Calculated properties

In experiments on NiO (Fm-3m), the volume is 9.08 Å³/atom (diffraction). We ran DFT (PBEsol) on nickel monoxide (NiO) (R-3m, #166) and found that its atomic volume is 8.7 Å^3/atom.
When ZrHf3O8 (P1, #1) is calculated with PBE0@PBE, the calculated min. direct gap is 7.127 eV.
We ran DFT (PBEsol) on a two-dimensional crystal of Sn3S4Se2 (ΔL/L0 = +1.5% along the in-plane direction orthogonal to a shortest lattice vector, other dimensions clamped) and found that its hole effective mass (harmonic mean over directions) is 0.392 m0, its total energy per atom referenced to zero strain is 1.676 meV/atom and its uniaxial stress (tension positive) is 1.026 N/m.
When ZrTi3O8 (C222) (-2.4% biaxial strain in the (100) plane) is calculated with GFN1-xTB (tight binding), the atomic volume is 10.5 Å^3/atom.
When MoTi2S2Se4 (P3m1, #156) is calculated with DFT-LDA (remark: doubtful: it includes the strain energy of another functional's geometry), the ΔEf is -1.01 eV/atom.
When GeBiSbTe4 (I-4m2, #119) is calculated with DFT-LDA, the ΔEf is 0.02 eV/atom.
When Al2CuRh (P4/mmm, #123) is calculated with PET-OMat-S (machine-learned potential), the K0 is 147 GPa.
When MoTiBa2O6 (P4/mmm, #123) (-3.6% [110] uniaxial strain) is calculated with DFT (PBEsol), the N(E) within ~0.2 eV of EF is 0.230 states/eV per atom, the total energy per atom referenced to zero strain is 15.60 meV/atom and the uniaxial normal stress (compression negative) is -10.82 GPa.
When high-temperature hexagonal cesium trichlorocuprate(II) (pressurized to 1.5 GPa) is calculated with DFT (PBE), the volume change is -7.946 %.
We ran DFT (PBE) on cubic calcium difluoride (remark: doubtful) and found that its lowest zone-center optical phonon frequency (negative if imaginary) is 224.0 1/cm.
When MgKAs (P63mc, #186) is calculated with HSE06@PBE, the calculated min. direct gap is 0.977 eV.
When beta-tin(IV) nitride is calculated with DFT (PBE) (remark: doubtful), the atomic volume is 17.2 Å^3/atom.
We ran DFT (PBEsol) on lithium hexafluoromanganate(IV) (Li2MnF6) (P42/mnm, #136) and found that its crystallographic density Dx is 3.294 g cm⁻³, its mean nearest-neighbour distance is 1.857 angstrom, its cell parameter a is 4.578 angstrom, its c lattice constant is 8.794 angstrom and its minimum distance from Mn to any other atom is 1.812 angstrom.
We ran HSE06 hybrid DFT on a sheet of TiF3 and found that its calculated bandgap is 2.92 eV.
We ran DFT (PBEsol) on AuLa4LiO8 (Cmmm, #65) (+1.5% [001] uniaxial strain) and found that its me* is 1.23 m0.
We ran PBE0@PBE on thenardite (anhydrous sodium sulfate) and found that its calculated bandgap is 7.58 eV.
We ran DFT (PBE) on Ti2MoAlC2 (P63mc) (-1% biaxial strain in the (11-20) plane) and found that its atomic volume is 12.3 Å^3/atom.
We ran GLLB-SC on AlBN2 (P-6m2) (at 4 GPa) and found that its calculated min. direct gap is 4.766 eV.
When Cd5S3Se2 (R3m) (at 8 GPa) is calculated with Stillinger-Weber (force field), the atomic volume is 23.1 Å^3/atom.
When AlGaAsSb (Pmm2, #25) is calculated with DFT (PBE), the atomic volume is 26.8 Å^3/atom.
We ran r2SCAN meta-GGA on Te3SeO12 (P4/m, #83) (pressurized to 10 GPa) and found that its atomic volume is 11.5 Å^3/atom.
We ran optB88-vdW on HfNI (R-3m) and found that its hole effective mass (harmonic mean over directions) is 0.574 m0.
We ran r2SCAN+rVV10 on GaBiSb2Te6 (R3m, #160) (fixed BiInSb2Te6 cell) and found that its calculated bandgap is 0.00 eV.
When Nb2LiKSe6 (R32, #155) is calculated with MACE-MPA-0 (machine-learned potential), the lowest zone-center optical phonon frequency (negative if imaginary) is -74.31 1/cm.
When Al3GaO6 (R3, #146) (+0.8% (0001) biaxial strain) is calculated with DFT (PBE), the cell parameter a is 4.911 angstrom, the c lattice constant is 13.19 angstrom, the crystallographic density Dx is 4.460 g cm⁻³, the mean nearest-neighbour distance is 1.896 angstrom, the shortest center-to-vertex distance in the Al coordination polyhedron is 1.889 angstrom and the maximum first-shell Al–neighbour separation r_max is 2.011 angstrom.
We ran DFT (PBE) on MnCuO2 (P4/mmm, #123) (pressurized to 6 GPa) and found that its volume change is -5.784 %.
When Cs2BaSnBr2Cl4 (I4/mmm) is calculated with PET-MAD-S 1.6 (machine-learned potential), the atomic volume is 40.5 Å^3/atom.
When SnPbZn2 (Pm, #6) (+2% biaxial strain in (001), no Poisson relaxation) is calculated with optB86b-vdW, the N(E) within ~0.2 eV of EF is 0.412 states/eV per atom, the avg. Fermi velocity vF is 10.80 10⁵ m/s, the total energy per atom referenced to zero strain is 5.893 meV/atom and the average in-plane stress (σxx + σyy)/2 (tensile > 0) is 2.085 GPa.
When WHfN2 (P-6m2, #187) (pressurized to 2 GPa) is calculated with DFT (PBEsol), the N(E) within ~0.2 eV of EF is 0.309 states/eV per atom and the avg. Fermi velocity vF is 2.859 10⁵ m/s.
When AlNi2Se2 (I4/mmm, #139) is calculated with DFT (PBE), the calculated bandgap is 0.00 eV.
When InCuSiO4 (I212121, #24) (pressurized to 3 GPa) is calculated with PET-OMat-S (machine-learned potential) (remark: doubtful: it relaxed to a cell whose proportions differ from the given one's by over 8%), the atomic volume is 12.4 Å^3/atom.
When WCdMg2O6 (Imm2, #44) is calculated with DFT-LDA, the atomic volume is 14.5 Å^3/atom.